Simulation summary

At the PET-MAD-S 1.6 (machine-learned potential) level, Zr3GaC [Pm-3m] shows a lowest zone-centre optic mode frequency (negative when imaginary) of 107.2 cm-1.

According to PBEsol, the Sr-Pd-Ag compound SrPdAg4 [P-6m2] ((10-10) in-plane biaxial strain of -3%) has a lowest zone-centre optic mode frequency (negative when imaginary) of 53.20 cm-1.

According to PBEsol, Ca3SnTe4 [I-42m] has a lowest zone-centre optic mode frequency (negative when imaginary) of 29.04 cm-1.

According to BEEF-vdW, L10 CoPt [P4/mmm] (-1.2% uniaxial strain along [110]) has a lowest zone-centre optic mode frequency (negative when imaginary) of 143.7 cm-1.

At the SevenNet-0+D3(BJ) (machine-learned potential) level, KRb3Sr4Bi4 [I4mm] (+1.2% biaxial strain in the (001) plane) (remark: doubtful: it relaxed to a cell whose proportions differ from the given one's by over 8%) shows a lowest zone-centre optic mode frequency (negative when imaginary) of 34.59 cm-1.

According to r²SCAN, the potassium lanthanum niobium oxide KLa2NbO6 [C2/m] ((001) in-plane biaxial strain of -1%) has a lowest zone-centre optic mode frequency (negative when imaginary) of 97.18 cm-1.

At the PBEsol level, the Mg-Y-Al-Pb compound MgYAlPb2 [P3m1] shows a lowest zone-centre optic mode frequency (negative when imaginary) of 57.89 cm-1.

At the PET-OMat-S (machine-learned potential) level, the indium gallium aluminum nitride InGaAl3N5 [Imm2] shows a lowest zone-centre optic mode frequency (negative when imaginary) of 107.1 cm-1.

According to PET-OMat-S (machine-learned potential), the yttrium carbide Y3C [Immm] has a lowest zone-centre optic mode frequency (negative when imaginary) of 121.7 cm-1.

According to BEEF-vdW, the silver mercury gallium telluride AgHg2GaTe4 [I-42m] ((001) in-plane biaxial strain of +2.4%) has a lowest zone-centre optic mode frequency (negative when imaginary) of 18.40 cm-1.

According to HSE06, FrGaO2 [I-42d] has a lowest zone-centre optic mode frequency (negative when imaginary) of 53.65 cm-1.

According to PET-OMat-S (machine-learned potential), Ga2PSb [C2/m] has a lowest zone-centre optic mode frequency (negative when imaginary) of 57.69 cm-1.

At the LDA level, WC-type TaC [P-6m2] shows a lowest zone-centre optic mode frequency (negative when imaginary) of 516.9 cm-1.

Measurements on Li2O (Fm-3m) find an electronic permittivity of 2.68 (infrared reflectivity). Measurements on Li2O (cubic, Fm-3m) find a refractive index of 1.644 (at 589 nm, 298 K). At the r²SCAN level, the lithium oxide Li2O [P42/mnm] shows a lowest zone-centre optic mode frequency (negative when imaginary) of 153.1 cm-1, a mean high-frequency relative permittivity of 2.812, a directionally averaged long-wavelength refractive index of 1.677 and a birefringence n_∥ − n_⊥ relative to the optic axis of -0.126.

According to r²SCAN, Si7C [Pmm2] has a lowest zone-centre optic mode frequency (negative when imaginary) of 138.6 cm-1.

According to r²SCAN, Ga6As5Sb [Pmm2] has a lowest zone-centre optic mode frequency (negative when imaginary) of 53.13 cm-1, a Tr(κ_L)/3 at 300 K of 25.31 W m⁻¹ K⁻¹ and a direction-averaged lattice contribution to the thermal conductivity at 300 K with every element isotopically pure of 25.80 W m⁻¹ K⁻¹.

At the HSE06 level, GaAl3P3Sb [Cm] (-1% uniaxial strain along [010]) shows a lowest zone-centre optic mode frequency (negative when imaginary) of 65.38 cm-1.

At the r²SCAN level, Sc3In2N5 [C2/m] shows a lowest zone-centre optic mode frequency (negative when imaginary) of 117.3 cm-1, a Tr(κ_L)/3 at 300 K of 11.48 W m⁻¹ K⁻¹ and a direction-averaged lattice contribution to the thermal conductivity at 300 K with every element isotopically pure of 11.49 W m⁻¹ K⁻¹.

According to HSE06, the tungsten aluminum carbide W2AlC [P63/mmc] ((10-10) in-plane biaxial strain of -0.75%) has a lowest zone-centre optic mode frequency (negative when imaginary) of 58.55 cm-1.

At the GFN1-xTB (tight binding) level, Rh7Ga [Fm-3m] shows a lowest zone-centre optic mode frequency (negative when imaginary) of 110.7 cm-1.

According to PET-OMat-S (machine-learned potential), LuScB2O6 [R-3] has a lowest zone-centre optic mode frequency (negative when imaginary) of 136.0 cm-1.

At the r²SCAN level, Co4NiPtGa6 [I4/mmm] (at 10 GPa) shows a lowest zone-centre optic mode frequency (negative when imaginary) of 79.39 cm-1.

According to PBEsol, Ga3NPSb [P3m1] (+0.75% shear, axes [0001] and [11-20]) has a lowest zone-centre optic mode frequency (negative when imaginary) of 44.46 cm-1.

At the PET-OMat-S (machine-learned potential) level, SiC [C2/m] shows a lowest zone-centre optic mode frequency (negative when imaginary) of 221.2 cm-1.